Computed values

rSCAN gives a neutral Zn-on-Cd antisite in Mg4CdZnO6 (space group P-3m1) (48-atom cell, from the pure elements) (remark: doubtful: it includes the strain energy of another functional's geometry) an E_f of -0.6 eV. LDA predicts that a MnNiAlSi(110) slab (space group F-43m, No. 216) (4.0 Å film) (remark: doubtful) has a density of electronic states g(E) within roughly 0.2 eV on either side of the Fermi level of 0.482 states/eV per atom and a spin polarization near the Fermi level of -22.50 %. LDA predicts that HfCoNiSi2 (space group P4/nmm) has a computed energy band gap of 0.0 eV. rVV10 gives a neutral tellurium vacancy (site 3 of 5) in ordered MoSe0.75Te1.25 (space group Cm, No. 8) (24-atom cell, from the pure elements) an E_f of 2.6 eV. WC gives the (110) surface of Mg2Si (space group Fm-3m) (11.2 Å film) (remark: doubtful: it includes the strain energy of another functional's geometry) a surface energy of 0.9 J m⁻². PET-OMat-S (machine-learned potential) gives Mo6AlPt (space group Pm-3, No. 200) a ΔEf of -0.2 eV atom⁻¹. r2SCAN predicts that GaB2As3 (space group Cm) has a lattice parameter a of 6.245 Å, a lattice parameter b of 10.75 Å and a length of lattice vector c of 3.563 Å. GW (G0W0 from PBE) predicts that GaBAl2N2P2 (space group Pm, No. 6) has a computed energy band gap of 1.7 eV. PBE gives CoPtGeSi (space group P21, No. 4) (remark: doubtful: it includes the strain energy of another functional's geometry) a ΔEf of -0.2 eV atom⁻¹. PET-OMat-S (machine-learned potential) predicts that In2GaAlAs4 (space group Pmm2, No. 25) has an average volume per atom of 27 A^3/atom. r2SCAN gives Cd2ZnS3 (space group C2, No. 5) an average volume per atom of 23 A^3/atom. PBE predicts that a GaAl2P3(010) slab (space group Cc, No. 9) (11.7 Å film) has an average nearest-neighbor distance ⟨dNN⟩ of 2.358 Å, a slab thickness between the outermost nuclei of 10.11 Å and a separation of the closest pair of atoms of 2.336 Å. HSE06@PBE gives a MgZnSSe(11-20) slab (space group P3m1, No. 156) (6.0 Å film) a computed energy band gap of 3.7 eV. PBE+D3(BJ) predicts that a sheet of ScSbSeTe2 (space group R3m) (3 layers) has a cleaving energy of 0.7 J m⁻². vdW-DF2 gives a Mn2CoPd(110) slab (space group P4/mmm, No. 123) (4.1 Å film) a magnetic moment of 2.3 μB/atom. PET-MAD-S 1.6 (machine-learned potential) gives an ordered Cd0.75Zn0.25Se(11-20) slab (space group P3m1, No. 156) (10.5 Å film) a surface energy of 0.3 J m⁻². PET-MAD-S 1.6 (machine-learned potential) predicts that a neutral nitrogen-on-carbon antisite in NbMoCN (space group P3m1, No. 156) (36-atom cell, from the pure elements) has an E_f of -0.8 eV. HSE06 predicts that a SnSi3CGe3(010) slab (space group Cm, No. 8) (7.6 Å film) has a computed energy band gap of 0.0 eV. PBEsol predicts that a HfO2(100) slab (space group P42/nmc, No. 137) (8.9 Å film) has an electron affinity (EA) of 1.9 eV. Measurements on HfO2 (phase not stated) find an electron affinity of 2.7 eV. PBE gives an InCl(001) slab (space group Cmcm, No. 63) (9.0 Å film) (remark: doubtful: it includes the strain energy of another functional's geometry) a surface energy of 0.1 J m⁻². optB88-vdW gives a 2D sheet of BiSbSe2Te (space group R3m, No. 160) (1 layer) (remark: doubtful: it includes the strain energy of another functional's geometry) a ΔEf of -0.2 eV atom⁻¹. HSE06@PBE gives a ZrGeO4(010) slab (space group Cmmm, No. 65) (6.8 Å film) an electron affinity (EA) of 5.3 eV. PBE gives the (0001) surface of layered hexagonal AlN (space group P63/mmc) (10.5 Å film) a computed direct band gap of 3.477 eV. Experiment gives AlN (F-43m) a smallest direct gap of 5.93 eV (film, spectroscopic ellipsometry). r2SCAN predicts that hcp Zn (space group P63/mmc, No. 194) has a density of electronic states g(E) within roughly 0.2 eV on either side of the Fermi level of 0.179 states/eV per atom and a mean carrier speed at the Fermi energy of 14.88 10⁵ m/s.